First-principles data

MgZn$_{7}$O$_{8}$ [P3m1, trigonal] was studied in DFT (PBEsol), where its calculated direct band gap equals 0.852 eV.
lutetium yttrium aluminum oxide (LuYAl2O6) [P-3m1] was studied in MACE-MPA-0+D3(BJ) (machine-learned potential), where its enthalpy of formation equals -3.51 eV/atom.
Within GW (G0W0 from PBE), MgScSe2I [P2/m] (on the lattice of MgAlSe2I) is found to have a calculated direct band gap of 2.305 eV.
Within HSEsol, GeSi$_{5}$ [Pmma, orthorhombic] is found to have a calculated direct band gap of 1.269 eV.
Within DFT (PBEsol), PdCoB2 [Pmn21] (on the lattice of FeCoB2) is found to have a ⟨d$_{NN}$⟩ of 1.920 Å and a ⟨d$_{NN}$⟩ (Pd site, 7-fold coordination) of 2.217 Å.
Within DFT-LDA, Y$_{2}$TlGaO$_{6}$ [R3, rhombohedral] is found to have a calculated direct band gap of 1.682 eV.
Within DFT (PBEsol), Mo$_{2}$Ti$_{2}$Si$_{3}$Ge [Pm, monoclinic] (-1% biaxial strain in the (001) plane) is found to have a volume per atom of 14.7 Å³ per atom.
Within CHGNet 0.3.0 (machine-learned potential), Mn$_{2}$AlO$_{4}$ [Imma, orthorhombic] is found to have a volume per atom of 11.0 Å³ per atom.
HfZr$_{5}$N$_{6}$ [P-6m2, hexagonal] (+1.2% biaxial strain in the (10-10) plane) was studied in DFT (PBEsol), where its volume per atom equals 11.9 Å³ per atom.
Within MACE-MPA-0 (machine-learned potential), Fe$_{2}$CoNi [P4/mmm, tetragonal] is found to have a second-order elastic constant C$_{44}$ of 126.3 GPa and a Voigt-Reuss-Hill Poisson ratio ν$_{VRH}$ of 0.351.
Within rev-vdW-DF2, SbB$_{5}$P$_{6}$ [Amm2, orthorhombic] is found to have an enthalpy of formation of 0.42 eV/atom.
ZrNb5CN5 [P3m1] (+2% uniaxial strain along [11-20]) was studied in DFT (r2SCAN), where its mean transverse strain ε$_{trans}$ equals -0.471 %.
NaInSi2O6 [C2/c] was studied in DFT (PBEsol), where its volume per atom equals 11.8 Å³ per atom. Experiment gives it a volume of 11.59 Å³/atom (diffraction).
Within DFT (PBE), Pd8SiGe3 [P-6m2] is found to have a crystal density of 10.02 g/cm3, a ⟨d$_{NN}$⟩ of 2.576 Å, a cell length a of 4.279 Å, a unit-cell parameter c of 11.47 Å and an average distance from the Pd site to the atoms in its nearest-neighbour shell of 2.815 Å.
Within hybrid DFT (HSE06), LaLuV$_{2}$O$_{8}$ [I-4m2, tetragonal] is found to have a calculated direct band gap of 4.487 eV.
LiCdF$_{3}$ [Pm-3m, cubic] was studied in DFT (PBEsol), where its effective mass of electrons equals 0.49 m0.
LuTaO4 [P21/c] was studied in SevenNet-0 (machine-learned potential), where its minimum optical phonon frequency ω$_{min}$ at the Γ point (imaginary modes negative) equals 45.51 cm-1.
Within revPBE, Pb$_{2}$ZrTiO$_{6}$ [P4mm, tetragonal] (-3% biaxial strain in the (001) plane, other dimensions held) is found to have a calculated direct band gap of 2.727 eV.
MnFe$_{2}$Ni$_{9}$ [P-3m1, trigonal] was studied in DFT (PBEsol), where its enthalpy of formation equals -0.09 eV/atom.
Within SevenNet-l3i5 (machine-learned potential), AlCoO$_{3}$ [Pm-3m, cubic] is found to have a modulus of rigidity (Hill average) of 47.82 GPa, a Young's modulus (Voigt–Reuss–Hill average) of 133.5 GPa, a second-order elastic constant C$_{11}$ of 290.8 GPa, a second-order elastic constant C$_{12}$ of 175.3 GPa, a second-order elastic constant C$_{44}$ of 42.17 GPa and a Voigt-Reuss-Hill Poisson ratio ν$_{VRH}$ of 0.396.
Within GW (G0W0 from PBE), PbSrTi$_{2}$O$_{6}$ [P4mm, tetragonal] is found to have a calculated band gap of 3.35 eV. In experiments on Pb0.5Sr0.5TiO3 (alloy), the optical gap is 3.55 eV (film).
Within DFT (PBE), SnSi$_{3}$ [P-4m2, tetragonal] (-3% biaxial strain in the (001) plane) is found to have a calculated band gap of 0.00 eV.
Within LAK, ZrSi$_{4}$Ge$_{5}$ [R3m, rhombohedral] (remark: doubtful: it includes the strain energy of another functional's geometry) is found to have an enthalpy of formation of 0.13 eV/atom.
Within DFT (PBE), Cd2Zn2S3Te [P3m1] is found to have an enthalpy of formation of -0.56 eV/atom.